First-principles data

Compound  Symmetry  System  measured  Method  Remark  Result
monoclinic Y4SnTe4  C2/m, no. 12  -  -  DFT-r2SCAN  -  DOS near EF (about ±0.4 eV) 0.102 states/eV per atom
orthorhombic BaPdNiO4  Imma, no. 74  -  -  DFT-HSE06  -  calculated max. energy gap near EF 2.159 eV; calculated energy gap between occupied and unoccupied states 2.159 eV; largest atomic spin magnetic moment 1.738 Bohr magnetons
monoclinic InAl3As3Sb  Cm, no. 8  (010)-oriented surface, film thickness 8.3 Å  -  mBEEF  -  valence band maximum below the vacuum level 5.62 eV
trigonal ScInAl2N4  P3m1, no. 156  (11-20)-oriented surface, film thickness 5.0 Å  -  DFT-r2SCAN  -  E_vac − E_CBM 3.40 eV
cubic NaYCo4O8  F-43m, no. 216  Mn on the Co site, 1 out of 8  -  DFT-PBEsol  -  total magnetization of the cell 2.003 Bohr magnetons; largest atomic spin magnetic moment 2.335 Bohr magnetons
V6Ga2C  -  (101)-cut slab, ≈9-Å-thick layer with the outermost V substituted by W, indices in the ordered crystal's lattice basis  -  GAM  -  DOS near EF (about ±0.2 eV) 0.857 states/eV per atom
tetragonal MnGaSn  I4/mmm, no. 139  (001)-oriented surface, film thickness 6.1 Å  -  DFT (LDA)  -  DOS near EF (about ±0.2 eV) 0.982 states/eV per atom; DOS spin polarization near EF -17.95 %; largest atomic spin magnetic moment 2.046 Bohr magnetons
RbKZn2P2  P-3m1  (11-20) surface, 8.1 Å film  -  DFT-HSE06  -  surface energy 0.47 J/m2
trigonal W3VS4Se4  P3m1, no. 156  -  -  HSE06+D3(BJ)  -  DOS near EF (about ±0.4 eV) 0.042 states/eV per atom; DOS spin polarization near EF 20.20 %; largest atomic spin magnetic moment 1.131 Bohr magnetons
monoclinic AuHgS  C2/m, no. 12  -  -  HSE03  -  calculated Eg 1.37 eV
tetragonal RuIr2NiAl4  P4mm, no. 99  (110)-oriented surface, film thickness 6.3 Å  -  DFT-PBEsol  -  work function φ 4.99 eV
monoclinic AgCu8  C2/m, no. 12  -  -  DFT-HSE06  -  calculated Eg 0.00 eV
tetragonal diiron silicide  P4/mmm, no. 123  -  Fe2Si (phase not stated): density = 7 g/cm³  DFT-PBEsol  -  cell parameter a 2.768 angstrom; c 8.175 angstrom; theoretical density 7.411 g/cm3; mean nearest-neighbor separation 2.368 angstrom; shortest nearest-neighbor distance 2.352 angstrom
Zr2NbAg  -  (110)-cut slab, ~7 Å thick, outermost Ag replaced by Cd  -  DFT-HSE06  -  calculated Eg 0.00 eV
orthorhombic Sr4Zn3Si  Pmm2, no. 25  neutral Zn vacancy (site 3 of 3), 32 atoms per supercell  -  DFT-PBEsol  -  DOS near EF (about ±0.4 eV) 0.779 states/eV per atom
monoclinic Sc6BSe5  C2/m, no. 12  neutral Se self-interstitial, 36 atoms per supercell  -  DFT-r2SCAN  -  maximum displacement of a host atom from its unrelaxed position 0.848 angstrom
monoclinic In7GaTe2Se6  Pm, no. 6  neutral Se vacancy (site 3 of 6), 32-atom supercell, referenced to the pure elements  -  BEEF-vdW  doubtful: it includes the strain energy of another functional's geometry  formation enthalpy 2.12 eV
orthorhombic Pt2PdB  Cmcm, no. 63  (100)-oriented surface, film thickness 5.1 Å  -  HSE12s  doubtful: it includes the strain energy of another functional's geometry  surface energy 1.53 J/m2
hexagonal FeCo6P4  P-6m2, no. 187  Ni on the Co site (4-fold site), 1 out of 18  -  DFT-r2SCAN  not the ground state; doubtful: the cells may be in different spin or electronic states, so their differences needn't come from the stated change  DOS near EF (about ±0.4 eV) 0.579 states/eV per atom; DOS spin polarization near EF -35.48 %; total magnetization of the cell 10.69 Bohr magnetons; largest atomic spin magnetic moment 3.074 Bohr magnetons
orthorhombic trilead tetraoxide  Pbam, no. 55  -  Pb3O4 (red lead, P42/mbc): band gap = 2.14 eV  DFT-HSE06  -  calculated max. energy gap near EF 1.774 eV; calculated energy gap between occupied and unoccupied states 1.774 eV
tetragonal Sr4GeS5  I4, no. 79  neutral Ge vacancy, 40 atoms per supercell  -  DFT-HSE06  -  calculated max. energy gap near EF 1.718 eV; calculated energy gap between occupied and unoccupied states 1.718 eV
wurtzite-derived Mg2PN3  -  Bi on the P site, 1 out of 8  undoped Mg2PN3 (Cmc21): band gap = 5.3 eV (powder, N K-edge X-ray emission and absorption spectroscopy)  DFT-HSE06  -  calculated max. energy gap near EF 3.405 eV; calculated energy gap between occupied and unoccupied states 3.405 eV
tetragonal La2Rh3ZnSi4  P-4m2, no. 115  -  -  MS-B86bl  -  DOS near EF (about ±0.4 eV) 0.609 states/eV per atom
monoclinic Sb4Te3  C2/m, no. 12  As on the Sb site (site 4 of 4), 1 out of 24  -  DFT-r2SCAN  doubtful: it includes the strain energy of another functional's geometry  substitution energy E_sub 0.43 eV